Calculated properties

According to GFN1-xTB (tight binding), w-InN (remark: without LO-TO splitting) has a highest Γ-point phonon frequency of 432 cm^-1. Experiment gives InN (F-43m) a highest zone-centre phonon of 457 cm⁻¹ (film, Raman scattering).
According to PBE, I3Rb in I4/mmm (remark: doubtful: it relaxed to a cell whose proportions differ from the given one's by over 8%; without LO-TO splitting) has a highest Γ-point phonon frequency of 119 cm^-1.
At the SevenNet-0 (machine-learned potential) level, Cu5Ni3 in P2/m (remark: without LO-TO splitting) shows a highest Γ-point phonon frequency of 257 cm^-1.
At the PET-MAD-S 1.6+D3(BJ) (machine-learned potential) level, AlBN2 in P-4m2 (strained +1.2% in shear between [100] and [001]) (remark: without LO-TO splitting) shows a highest Γ-point phonon frequency of 968 cm^-1.
According to LDA, AlGaP2 in P-4m2 (remark: without LO-TO splitting) has a highest Γ-point phonon frequency of 440 cm^-1.
According to PET-OMAD-S (machine-learned potential), Hf2CB in R-3m (remark: without LO-TO splitting) has a highest Γ-point phonon frequency of 647 cm^-1.
At the LDA level, Lu2GaAlO6 in C2/m (remark: without LO-TO splitting) shows a highest Γ-point phonon frequency of 792 cm^-1.
According to SevenNet-0 (machine-learned potential), GeSi2 in P-3m1 (-1% (0001) biaxial strain) (remark: without LO-TO splitting) has a highest Γ-point phonon frequency of 397 cm^-1.
According to PBEsol, SSe2Y2 in P-6m2 (remark: without LO-TO splitting) has a highest Γ-point phonon frequency of 379 cm^-1.
According to PBE, InP2Tl in R3m (-2% (11-20) biaxial strain) (remark: without LO-TO splitting) has a highest Γ-point phonon frequency of 313 cm^-1.
According to MACE-MPA-0 (machine-learned potential), BaCaHf2O6 in P4/mmm (remark: without LO-TO splitting) has a highest Γ-point phonon frequency of 810 cm^-1.
According to MACE-MPA-0 (machine-learned potential), As3Cd6P in R-3m (remark: without LO-TO splitting) has a highest Γ-point phonon frequency of 226 cm^-1.
At the LAK level, BiNb in I41md (remark: without LO-TO splitting) shows a highest Γ-point phonon frequency of 186 cm^-1.
At the PBEsol level, Bi2Mg3 in P-3m1 (in the Mg3Sb2 lattice) (remark: without LO-TO splitting) shows a highest Γ-point phonon frequency of 248 cm^-1.
According to PBEsol, VN in P63/mmc (remark: without LO-TO splitting) has a highest Γ-point phonon frequency of 636 cm^-1.
According to r²SCAN, INaSiSr2 in P4mm (uniaxial [001] strain of +2%, laterally clamped) (remark: without LO-TO splitting) has a highest Γ-point phonon frequency of 254 cm^-1.